DFT results

Formula	Symmetry	System	Functional	Remark	Result	experimental value
C3H6MoN2O6	P21/m	at 3 GPa	hybrid DFT (HSE06)	-	calculated minimum direct energy gap 3.993 eV	-
Zn5CdGeO8	Immm	on the lattice of Zn5CdSnO8	TASK	-	calculated minimum direct energy gap 1.955 eV	-
BaMgF4	Cmcm	+2% uniaxial strain along [010]	hybrid DFT (HSE06)	-	calculated minimum direct energy gap 9.152 eV; elastic strain energy 0.890 meV per atom; tension-positive uniaxial stress 1.241 GPa	unstrained BaMgF4 (Cmc21): optical gap 9.5 eV (absorption onset from transmission and excitation spectra)
Pb4SrTe5	R-3m	-	MVS	-	calculated minimum direct energy gap 1.587 eV	-
ordered SnW0.5Mo0.5S4	P3m1	-1.5% uniaxial strain along [1-100], other dimensions held	r2SCAN0	doubtful: the step to a band edge, which was taken from another method's bands, may not hold here	calculated minimum direct energy gap 2.304 eV	-
ordered YAl0.25In0.75O3	P-1	-	hybrid DFT (HSE06)	-	calculated minimum direct energy gap 4.715 eV	-
Cu2HfTe3	Imm2	-	hybrid DFT (HSE06)	-	calculated minimum direct energy gap 1.449 eV; harmonic mean of the directional hole effective masses 0.419 m_e	-
AgAuGa2Se4	I-4	+0.75% uniaxial strain along [100]	rSCAN	-	calculated minimum direct energy gap 0.194 eV	-
ZnTe	P6422	-	DFT (LDA)	-	calculated minimum direct energy gap 0.213 eV	ZnTe (F-43m): band gap 2.26 eV (bulk)
β-BaB2O4	-	-	DFT (LDA)	-	calculated minimum direct energy gap 4.754 eV	-
CuAlTe2	I-42d	-	hybrid DFT (HSE06)	-	calculated minimum direct energy gap 2.200 eV; harmonic mean of the directional hole effective masses 0.337 m_e	band gap 2.06 eV (chalcopyrite, 300 K)
ordered Sn0.5Ge0.5Bi2Se4	-	two-dimensional (2D) nanosheet, +1% biaxial strain in its plane	HSE06+D3(BJ)	doubtful: the run may have ended in a false, metastable or unconverged electronic or spin state	calculated minimum direct energy gap 0.612 eV	-
Rb2Al2BiAsH2	Pm	-1.6% uniaxial strain along [010]	LAK	-	calculated minimum direct energy gap 1.747 eV	-
Sr2PbO4	I4/mmm	-	DFT-PBEsol	-	calculated minimum direct energy gap 1.804 eV	Sr2PbO4 (orthorhombic Pbam): band gap 1.75 eV (powder, 300 K, UV-Vis diffuse reflectance)
Sr2SnO4	P21/c	+1.6% uniaxial strain along [010]	hybrid DFT (HSE06)	-	calculated minimum direct energy gap 4.060 eV	unstrained Sr2SnO4 (Cmce): optical gap 4.6 eV (roughly, at an unstated temperature, by optical absorption)
cubic perovskite KNbO3	-	+1% uniaxial strain along [001]	DD-PBE0	-	calculated minimum direct energy gap 3.400 eV; median of the optical transition energies 6.394 eV	-
Ca2BiInS5	Cmc21	at 6 GPa	DFT-PBEsol	-	calculated minimum direct energy gap 1.720 eV	-
ZrGeO4	I41/amd	on the lattice of UGeO4	hybrid DFT (HSE06)	-	calculated minimum direct energy gap 5.354 eV	-
CaPb2Hf3O9	Cmmm	-	hybrid DFT (HSE06)	-	calculated minimum direct energy gap 4.282 eV	-
GaAl6NAs6	Cm	-	B1WC	-	calculated minimum direct energy gap 1.183 eV	-
ZrTeS2	Pm	+3% biaxial strain in the (001) plane, other dimensions held	HSE06+D3(BJ)	-	calculated minimum direct energy gap 1.154 eV	-
GeP2O6F2	P-3	on the lattice of SnP2O6F2	r2SCAN+D3(BJ)	-	calculated minimum direct energy gap 5.608 eV	-
CBr4	Cmc21	-	HSE06+D3	-	calculated minimum direct energy gap 4.469 eV	-
Cu2HgGeSeTe3	Cm	+1.2% biaxial strain in the (001) plane	hybrid DFT (HSE06)	doubtful	calculated minimum direct energy gap 0.314 eV	-
chalcopyrite CuGaTe2	I-42d	+1% uniaxial strain along [110], other dimensions held	evGW@r2SCAN	-	calculated minimum direct energy gap 1.104 eV	unstrained CuGaTe2 (chalcopyrite, I-42d): band gap 1.23 eV
Sc4N2Te3	Pnma	-1.5% uniaxial strain along [100]	hybrid DFT (HSE06)	-	calculated minimum direct energy gap 1.830 eV; elastic strain energy 1.457 meV per atom; tension-positive uniaxial stress -1.386 GPa	-
CI3F	Pnma	at 6 GPa	r2SCAN0	-	calculated minimum direct energy gap 3.424 eV	-
RbLiZnTe2	I-4m2	on the lattice of KLiZnTe2	DD-RSH-CAM	-	calculated minimum direct energy gap 2.984 eV	-
Ga5AlP4Sb2	P3m1	-	r2SCAN0	-	calculated minimum direct energy gap 1.206 eV	-
La2CCl2	P-3m1	-	HISS	-	calculated minimum direct energy gap 1.395 eV; harmonic mean of the directional hole effective masses 2.159 m_e	-
PbSiO4	F-43m	-	hybrid DFT (HSE06)	-	calculated minimum direct energy gap 3.044 eV	-
β-Li3TaO4	C2/c	-1% uniaxial strain along [001]	hybrid DFT (HSE06)	-	calculated minimum direct energy gap 6.325 eV; elastic strain energy 0.498 meV per atom; tension-positive uniaxial stress -1.835 GPa	unstrained Li3TaO4 (C2/c): smallest direct gap 4.85 eV (diffuse reflectance)